Simulation summary

| compound | space group | case | measured | functional | volume [Å³ per atom] |
|---|---|---|---|---|---|
| C14 Cr$_{2}$Ti | - | - | volume 14.05 Å³/atom (diffraction) | DFT-PBEsol | 13 |
| rhombohedral Fe$_{2}$Se$_{3}$ | R-3, No. 148 | spins alternating (10-10) planes | - | DFT-PBEsol | 16 |